Computed values

Formula & Symmetry & Method & Remark & Formation energy per atom [eV/atom] & measured \\
\hline
LuCuGe & P6$_3$/mmc & r²SCAN & - & -0.70 & - \\
Rb$_4$H$_3$I & Pm-3m & LDA & - & -0.52 & - \\
RhNi3Al4 & Im-3m & LAK & - & -0.71 & - \\
ZrCr5Ga2 & P-4m2 & MACE-MPA-0 (machine-learned potential) & - & 0.02 & - \\
BaSrCuAs$_2$ & Cmc2$_1$ & PBEsol+D3(BJ) & doubtful: it includes the strain energy of another functional's geometry & -0.78 & - \\
TaReS$_3$Te & P3m1 & RPA@r2SCAN & - & -0.69 & - \\
Pt$_4$Cu$_3$ & R3 & rMS-RPBEl & doubtful: it includes the strain energy of another functional's geometry & -0.12 & - \\
ordered ZnGa$_{1.5}$In$_{0.5}$O$_4$ & R-3m & r²SCAN & - & -1.92 & - \\
α-YAl$_3$ & - & mBEEF & - & -0.47 & formation enthalpy = -186 kJ/mol (give or take 0.019, at 298 K, by high-temperature Calvet calorimetry) \\
ordered Zr$_2$CS$_{0.5}$Se$_{0.5}$ & P-6m2 & r2SCAN+SOC & - & -1.51 & - \\
BiS$_2$ & P-1 & PBEsol+D3(BJ) & doubtful: it includes the strain energy of another functional's geometry & -0.36 & - \\
Pb$_3$Sn$_2$ZnTe$_6$ & C2/m & AM05 & doubtful: it includes the strain energy of another functional's geometry & -0.28 & - \\
L12 HfPt$_3$ & Pm-3m & MACE-MPA-0 (machine-learned potential) & - & -1.10 & HfPt3 (P63/mmc): formation enthalpy = -513 kJ/mol (298 K) \\
AuCu$_4$In & P3m1 & r2SCAN+SOC & - & 0.17 & - \\
ordered Ga$_{0.75}$Al$_{0.25}$P$_{0.5}$As$_{0.5}$ & Amm2 & HSE06 & doubtful: it includes the strain energy of another functional's geometry & -0.53 & - \\
SnCdZn6Se8 & P-42m & PET-OMat-S (machine-learned potential) & - & -0.59 & - \\